DFT results

crystal & symmetry & system & experiment & method & remark & result \\
\hline
ZrSe2S & P21/m & element: S & - & DFT-r2SCAN & - & average S 2p3/2 screening shift 0.39 eV \\
Cs3SI & Pnma & (101)-oriented surface & - & DFT-r2SCAN & - & surface energy γ 0.12 J/m² \\
VO & C2/m & - & VO (Fm-3m): volume 8.57 Å³/atom (diffraction) & r²SCAN+U & - & mean atomic volume 10.0 Å3/atom \\
LiMg2CoFeS5 & P1 & - & - & DFT-r2SCAN & - & mean atomic volume 20.7 Å3/atom \\
Y2SbO5 & P-1 & - & - & r²SCAN+rVV10 & - & formation energy from the elements -3.07 eV/atom \\
CuMgO2 & C2/m & - & - & r²SCAN+U & - & ρ_calc 5.13 g/cm³ \\
Hf7Si & Pnma & - & - & DFT-r2SCAN & - & computed bandgap energy 0.00 eV \\
NaFe21O32 & C2 & - & - & r²SCAN+U & - & G-modulus 69 GPa; Young's modulus (Y) 183 GPa \\
V3O4 & Fmmm & - & - & r²SCAN+U & - & G-modulus 120 GPa; Young's modulus (Y) 299 GPa \\
RbCuHfS3 & Cmcm & (010) surface & - & DFT-r2SCAN & - & surface energy γ 0.33 J/m² \\
PNTe & P-1 & - & - & r²SCAN+rVV10 & - & ρ_calc 4.65 g/cm³; energy relative to the most stable decomposition products 98 meV/atom; cohesive energy (E_coh) 3.76 eV/atom; electronic DOS g(EF) 0.02 per eV per atom \\
Hf2O3 & P42/nmc & - & - & DFT-r2SCAN & - & compression modulus 260 GPa \\
LaMnAsTe & I-4m2 & - & - & r²SCAN+rVV10 & - & mean atomic volume 27.3 Å3/atom \\
antiperovskite Co3ZnC & - & - & - & DFT-r2SCAN & - & formation energy from the elements 0.10 eV/atom \\
YTh3Cr8Al6C6 & Cm & - & - & DFT-r2SCAN & - & magnetic moment per atom 0.00 μB per atom \\
SnMoN2 & Ima2 & - & - & r²SCAN+rVV10 & - & formation energy from the elements -0.35 eV/atom \\
PbCl2 & Fm-3m & - & PbCl2 (Pnma): formation enthalpy -359 kJ/mol (standard enthalpy quoted from a thermochemical table) & DFT-r2SCAN & - & formation energy from the elements -1.38 eV/atom \\
Ni2InGaO5 & P2 & - & - & r²SCAN+U & - & formation energy from the elements -1.65 eV/atom \\
K6CaPbSc4S12 & P-1 & - & - & DFT-HSE06 & - & magnetic moment per atom 0.00 μB per atom \\
LiNiSiO4 & Pnma & - & - & r²SCAN+U & the magnetic order is undecided & maximum local moment m_max 1.20 μB; saturation magnetic polarisation Js 0.18 T; unsigned degree of spin polarisation at EF 100 % \\
Fe13Sn3 & Pm-3m & - & - & DFT-r2SCAN & - & ρ_calc 8.41 g/cm³; energy relative to the most stable decomposition products 66 meV/atom; cohesive energy (E_coh) 4.34 eV/atom; electronic DOS g(EF) 0.49 per eV per atom \\
CoHfO3 & Pnma & - & - & r²SCAN+U & - & computed bandgap energy 3.22 eV \\
DyFe3Co2 & P6/mmm & compare: mixture & - & LDA against the same mixture relaxed again & - & LDA decomposition energy (compound minus competing-phase mixture) -98 meV/atom \\
Ba4CoS5 & P21/m & - & - & DFT-HSE06 & - & maximum local moment m_max 2.48 μB; saturation magnetic polarisation Js 0.00 T; energy by which FM order is favored over the best competing order -97 meV per magnetic atom \\